First-principles data

At the PET-OMAD-S (machine-learned potential) level, YPS4 (space group I-4) shows a V/N of 22.1 Å^3/atom. In the lab, YPS4 (I41/acd) shows a volume of 22.47 Å³/atom (diffraction). At the DFT (PBE) level, Hf2 La1 Na1 O6 (space group P4/mmm) (at 9 GPa) shows a V/N of 13.3 Å^3/atom. At the DFT-LDA level, Nb2 Se7 Te1 W2 (space group Cm) (-1.5% biaxial strain in the (100) plane) shows a V/N of 20.4 Å^3/atom. At the optB88-vdW level, face-centered cubic Ru shows a V/N of 14.0 Å^3/atom. Experimentally, Ru (P63/mmc) has a volume of 13.57 Å³/atom (diffraction). According to PET-MAD-S 1.6 (machine-learned potential), Ca3 Cd1 Cl12 Rb4 (space group Im-3m) (+1.5% uniaxial strain along [001]) has a V/N of 30.6 Å^3/atom. At the rev-vdW-DF2 level, Ca1 Cu1 Ga1 P2 (space group I-4m2) shows a V/N of 18.0 Å^3/atom. At the DFT (PBE) level, CsPbCl2Br (space group P4/mmm) (-1.2% biaxial strain in the (100) plane) shows a V/N of 38.9 Å^3/atom. According to rigid-ion Morse (force field), O4 Si1 Sn1 (space group P2) has a V/N of 16.0 Å^3/atom.